Simulation summary

Q: What does PBEsol give for Ti4Co2Al5Ga (space group I4/mmm)?
A: The volume is 14.1 Å³/atom.

Task: estimate the MACE-MPA-0 (machine-learned potential) result for In3AlP2As2 (space group Cm).
Answer: volume 26.3 Å³/atom

Task: estimate the r²SCAN result for Cd2Be4SOTe4 (space group C2).
Answer: volume 22.1 Å³/atom

Task: estimate the r2SCAN+SOC result for Ti2AlN (space group P63/mmc).
Answer: volume 13.1 Å³/atom

Q: What does LDA give for W2N (space group P63/mmc) (+1.5% biaxial strain in the (10-10) plane)?
A: The volume is 12.0 Å³/atom.

Task: estimate the r2SCAN+D3(BJ) result for gray Se (under uniaxial strain of +1.5% in the [1-100] direction) (remark: doubtful: it relaxed to a cell whose proportions differ from the given one's by over 8%).
Answer: volume 27.3 Å³/atom
Experimentally, unstrained Se (P3121) has a volume of 27.26 Å³/atom (diffraction).

Task: estimate the BEEF-vdW result for AgPO3 (space group C2/m).
Answer: volume 11.6 Å³/atom
Experimentally, AgPO3 (P21/c) has a volume of 13.11 Å³/atom (diffraction).

Q: What does LDA give for RbCu3Se2 (space group P-3m1)?
A: The volume is 24.6 Å³/atom.

Q: What does LAK give for Y2InC (space group R-3m)?
A: The volume is 23.8 Å³/atom.

Task: estimate the HISS+SOC result for SrW2O6 (space group C2/m) (-0.5% biaxial strain in the (001) plane).
Answer: volume 13.7 Å³/atom

Q: What does optPBE-vdW give for Cd5Sn3Se8 (space group R-3m) (-3% biaxial strain in the (0001) plane)?
A: The volume is 24.9 Å³/atom.

Task: estimate the PBEsol result for In4GeBi2S (space group I-42m).
Answer: volume 32.5 Å³/atom